Simulation summary

Within hybrid DFT (HSE06), NiIrGe2 [Pmc2_1, orthorhombic] (m/n superlattice, m = 1, n = 1) is found to have a density of states within about 0.4 eV of the Fermi energy of 0.214 states/eV per atom.

Within rSCAN, Hf4Ir3Rh3 [Cmmm, orthorhombic] (m/n superlattice, m = 1, n = 1) is found to have a density of states within about 0.4 eV of the Fermi energy of 0.660 states/eV per atom.

ordered InAs0.5P0.5 [P4/mmm, tetragonal] (m/n superlattice, m = 1, n = 1) was studied in HSE12, where its density of states within about 0.4 eV of the Fermi energy equals 0.371 states/eV per atom.

Within LDA (VWN), Ni [Fm-3m] is found to have a density of states within about 0.4 eV of the Fermi energy of 1.543 states/eV per atom, a spin polarization around the Fermi energy of -64.72 % and a highest spin magnetic moment among all atomic sites of 0.660 μB. Experiment gives it an ordered moment of 0.6 μB (for Ni, reduced to saturation at 0 K).

In2SeS [P4/nmm] (2 + 2 superlattice) was studied in DFT-PBEsol, where its density of states within about 0.4 eV of the Fermi energy equals 0.440 states/eV per atom, its Hill-averaged shear modulus GH equals 19.50 GPa, its Hill-averaged Young's modulus equals 52.94 GPa, its ν (Hill average) equals 0.357, its longitudinal acoustic velocity (polycrystalline average) equals 3.793 km/s and its transverse elastic wave velocity in the polycrystal equals 1.788 km/s.

Within rMS-RPBEl, Pd3Pt3Cu4 [P2/c, monoclinic] (m/n superlattice, m = 2, n = 2) is found to have a density of states within about 0.4 eV of the Fermi energy of 0.826 states/eV per atom.

Pt10CdIn [Cmmm] (2 + 2 superlattice) was studied in DFT-PBEsol (remark: doubtful: the average over energy may be far from the value at the Fermi level itself, and can even change the other way), where its density of states within about 0.4 eV of the Fermi energy equals 0.853 states/eV per atom.

MoRuSi [P-6m2, hexagonal] was studied in DFT (LDA), where its density of states within about 0.4 eV of the Fermi energy equals 0.484 states/eV per atom.

LiSmSe2 [R-3m, rhombohedral] was studied in MVS, where its density of states within about 0.4 eV of the Fermi energy equals 0.829 states/eV per atom, its spin polarization around the Fermi energy equals 87.41 % and its highest spin magnetic moment among all atomic sites equals 5.033 μB.

Within DFT (r2SCAN), MnCoFe2 [P4/mmm] (4 + 4 superlattice) is found to have a density of states within about 0.4 eV of the Fermi energy of 0.597 states/eV per atom, a spin polarization around the Fermi energy of 33.08 % and a highest spin magnetic moment among all atomic sites of 2.968 μB.

Within MGGAC, BaCaAg4Ge4 [P4/mmm] (1 + 1 superlattice) is found to have a density of states within about 0.4 eV of the Fermi energy of 0.324 states/eV per atom.

UPS [P4/nmm, tetragonal] was studied in DFT-PBEsol, where its density of states within about 0.4 eV of the Fermi energy equals 1.566 states/eV per atom, its spin polarization around the Fermi energy equals 60.83 % and its highest spin magnetic moment among all atomic sites equals 1.663 μB. Measurements on it find an ordered moment of 1.6 μB (ZrSiS type, for U).

Within BLYP, Co2TiSi2 [I4/mmm, tetragonal] is found to have a density of states within about 0.4 eV of the Fermi energy of 0.646 states/eV per atom.

Zr2Cu2SiGeP2 [P-4m2, tetragonal] (m/n superlattice, m = 1, n = 1) was studied in TPSS, where its density of states within about 0.4 eV of the Fermi energy equals 0.186 states/eV per atom.

ZrTiSi [P4/nmm] (1 + 1 superlattice) was studied in WC, where its density of states within about 0.4 eV of the Fermi energy equals 0.853 states/eV per atom.

Within DFT (r2SCAN), Ir3PtCoNi [Pc, monoclinic] (m/n superlattice, m = 2, n = 2) is found to have a density of states within about 0.4 eV of the Fermi energy of 1.075 states/eV per atom, a spin polarization around the Fermi energy of -19.93 % and a highest spin magnetic moment among all atomic sites of 2.129 μB.

Within DFT (r2SCAN), Mo2CoCu [Pmm2, orthorhombic] is found to have a density of states within about 0.4 eV of the Fermi energy of 0.740 states/eV per atom.

LaSc3As4 [Cmmm, orthorhombic] was studied in hybrid DFT (HSE06), where its density of states within about 0.4 eV of the Fermi energy equals 0.083 states/eV per atom.

Within DFT-PBEsol, LaScPd2Ga2 [P-3m1, trigonal] is found to have a density of states within about 0.4 eV of the Fermi energy of 0.684 states/eV per atom.

ZrPtNiCd [F-43m, cubic] was studied in AM05, where its density of states within about 0.4 eV of the Fermi energy equals 0.677 states/eV per atom.

Within HSE12s+SOC, LaRuIrAsSi [P4mm] (1 + 1 superlattice) is found to have a density of states within about 0.4 eV of the Fermi energy of 0.333 states/eV per atom.

Nb3Ru [Cmcm, orthorhombic] was studied in LDA (VWN), where its density of states within about 0.4 eV of the Fermi energy equals 0.652 states/eV per atom.

Mg2Ag3In [P-3m1, trigonal] was studied in r2SCAN+SOC, where its density of states within about 0.4 eV of the Fermi energy equals 0.214 states/eV per atom.

YHf2N3 [P-3m1, trigonal] was studied in r2SCAN-L, where its density of states within about 0.4 eV of the Fermi energy equals 0.255 states/eV per atom.

Within DFT-PBEsol, Hf2CuPd [P2_1/m, monoclinic] (m/n superlattice, m = 4, n = 4) is found to have a density of states within about 0.4 eV of the Fermi energy of 0.618 states/eV per atom.

Within WC, La2CoNi [P-3m1, trigonal] (m/n superlattice, m = 3, n = 3) is found to have a density of states within about 0.4 eV of the Fermi energy of 0.955 states/eV per atom.

Within hybrid DFT (HSE06), Ti2Tc2NiPdAl2 [P-4m2] (1 + 1 superlattice) (remark: doubtful: the average over energy may be far from the value at the Fermi level itself, and can even change the other way) is found to have a density of states within about 0.4 eV of the Fermi energy of 0.099 states/eV per atom.

Within SCAN+rVV10, Ta3Ti3Ge2 [R-3] (2 + 2 superlattice) is found to have a density of states within about 0.4 eV of the Fermi energy of 1.130 states/eV per atom.

MoWPt4Pd4 [P2/m] (1 + 1 superlattice) was studied in DFT-PBEsol, where its density of states within about 0.4 eV of the Fermi energy equals 0.774 states/eV per atom.

ZrNbGa [P4/nmm, tetragonal] was studied in SCAN, where its density of states within about 0.4 eV of the Fermi energy equals 0.783 states/eV per atom.

HfIr [P4/mmm] was studied in DFT-PBEsol, where its density of states within about 0.4 eV of the Fermi energy equals 0.712 states/eV per atom.

LaZnAlGaGe [P4mm, tetragonal] (m/n superlattice, m = 2, n = 2) was studied in DFT (r2SCAN), where its density of states within about 0.4 eV of the Fermi energy equals 0.414 states/eV per atom.